DFT results

Experiment gives CaV2O6 (C2/m) a = 10.063, b = 3.674, c = 7.04 Å (powder, synchrotron X-ray diffraction, on the paper's own axes). Within DFT-r2SCAN, monoclinic CaV2O6 in C2/m, monoclinic (ε_biax = -3% in the (001) plane) is found to have a lattice constant b of 3.526 Å, a lattice constant c of 7.311 Å, a density of 3.198 g/cm³, a mean distance to the nearest neighbour of 1.767 Å, a shortest distance from O to its first shell of neighbours of 1.620 Å and a longest distance from O to its first shell of neighbours of 2.028 Å.